## beta-MgMoO4, O-site Ge (site 2 of 5), site fraction 1/32
HSEsol results
remark: doubtful: differences from other cells or methods may come from unequal k-meshes, smearings or other settings
maximum spin magnetic moment on a single atom: 0.438 μ_B

## Sr2CoNbO6 [Fm-3m], neutral Co-on-Nb antisite, supercell size: 40 atoms
DFT-r2SCAN results
maximum spin magnetic moment on a single atom: 3.194 μ_B

## CrGe2F6 [P-1]
HSE06+SOC results
maximum spin magnetic moment on a single atom: 3.752 μ_B
magnitude of the largest atomic orbital magnetic moment: 0.040 μ_B

## NaCoF3(110) surface [Cmcm], 5.7-Å-thick slab
DFT-HSE06 results
maximum spin magnetic moment on a single atom: 2.669 μ_B

## ScAsO3 [R3m], Ge substituting for As, 1 in 7
DFT-r2SCAN results
remark: doubtful: two programs disagree under PBEsol
maximum spin magnetic moment on a single atom: 0.342 μ_B

## HoTlS2 [R-3m]
MS-PBEl results
remark: not the ground state
maximum spin magnetic moment on a single atom: 3.887 μ_B

## CaV2O5 [Pmmn]
DFT-PBEsol results
remark: not the ground state
maximum spin magnetic moment on a single atom: 0.965 μ_B

## Ba2La2CoTe2O12 [R-3]
OFR2 results
maximum spin magnetic moment on a single atom: 2.605 μ_B
expt.: ordered moment = 0.63 μB (for Co, 1.6 K, powder neutron diffraction)

## MgOsO4, (010) film, about 13 Å thick ({110} on the underlying tetragonal axes), with Se for the outermost O
DFT-HSE06 results
remark: doubtful: the result may have an error that comes from the set-up or the analysis
maximum spin magnetic moment on a single atom: 0.927 μ_B

## AgTl2VCl6, thin film exposing the (10-10) face, thickness: approx. 12 Å, indexing: ordered cell, substitution: Br for outermost Cl
DFT-HSE06 results
maximum spin magnetic moment on a single atom: 1.821 μ_B

## HfTiV2Se8, neutral missing Se atom (next to 2 Hf and 1 V) in a sheet, supercell size: 36 atoms
HISS results
maximum spin magnetic moment on a single atom: 1.775 μ_B

## Cs2NaTiF6(110) surface [Fm-3m], 12.3-Å-thick slab
DFT-HSE06 results
maximum spin magnetic moment on a single atom: 0.776 μ_B

## Cs2RhF4Cl2 [I4/mmm], (100) surface, 10.4 Å film
DFT-HSE06 results
maximum spin magnetic moment on a single atom: 0.695 μ_B

## LiH3NI [P2_1], neutral missing H atom (site 1 of 3), supercell size: 24 atoms
DFT (LDA) results
remark: doubtful: differences from other cells or methods may come from unequal k-meshes, smearings or other settings
maximum spin magnetic moment on a single atom: 0.735 μ_B

## Ba2IrMnO6 [Fm-3m], neutral missing Mn atom, supercell size: 40 atoms
DFT-PBEsol results
remark: doubtful
maximum spin magnetic moment on a single atom: 2.779 μ_B

## NaMnBi [P4/nmm]
DFT-r2SCAN results
maximum spin magnetic moment on a single atom: 4.376 μ_B
expt.: ordered moment = 4.58 μB (PbFCl type, for Mn, extrapolated to 0 K)

## RbTbS2 [R-3m]
DFT-HSE06 results
maximum spin magnetic moment on a single atom: 5.898 μ_B

## Ba2SrFe2PbO9 [P-3m1]
DFT-HSE06 results
maximum spin magnetic moment on a single atom: 3.728 μ_B

## Ti3VTe8 [R-3m]
HSE06+D3(BJ) results
maximum spin magnetic moment on a single atom: 1.922 μ_B

## RbLiSnF6 [P312], neutral missing F atom, supercell size: 27 atoms
DFT-r2SCAN results
remark: doubtful: two programs disagree under PBEsol
maximum spin magnetic moment on a single atom: 0.150 μ_B

## tavorite-type LiPVO4F
r2SCAN+D3(BJ)-ATM results
maximum spin magnetic moment on a single atom: 1.659 μ_B

## MnRu2As [P4/mmm], neutral interstitial H atom, supercell size: 32 atoms
DFT-PBEsol results
remark: doubtful: two programs disagree under PBEsol
maximum spin magnetic moment on a single atom: 3.289 μ_B

## TiMnCoSn [F-43m], neutral Mn-on-Ti antisite, supercell size: 32 atoms
r2SCAN+rVV10 results
maximum spin magnetic moment on a single atom: 3.701 μ_B

## MgV2Cl6 [C2/m], sheet, 2 layers
HSE12 results
remark: not the ground state
maximum spin magnetic moment on a single atom: 2.653 μ_B

## ScAgH4Cr2O10 [P-1], neutral O vacancy (site 3 of 5), 36-atom cell
AM05 results
remark: doubtful: differences from other cells or methods may come from unequal k-meshes, smearings or other settings
maximum spin magnetic moment on a single atom: 0.969 μ_B

## LuF3 [Pm-3m], neutral missing F atom, supercell size: 32 atoms
N12 results
remark: doubtful: the result may have an error that comes from the set-up or the analysis
maximum spin magnetic moment on a single atom: 0.036 μ_B

## Cu4MnSe4 [I-42m]
DFT-HSE06 results
maximum spin magnetic moment on a single atom: 4.118 μ_B

## LiFeAl2O6 [C2/m]
DFT-PBEsol results
remark: not the ground state
maximum spin magnetic moment on a single atom: 2.323 μ_B

## ZrNbCo4 [F-43m]
DFT-r2SCAN results
remark: doubtful
maximum spin magnetic moment on a single atom: 1.375 μ_B

## Ni2VPO7 [Cm]
DFT (LDA) results
maximum spin magnetic moment on a single atom: 1.540 μ_B

## FrVTe2 [C2/c]
r2SCAN+D3(BJ)-ATM results
maximum spin magnetic moment on a single atom: 2.093 μ_B

## HCoOCl(11-20) surface [P6_3mc], 8.2-Å-thick slab
r2SCAN+rVV10 results
maximum spin magnetic moment on a single atom: 2.632 μ_B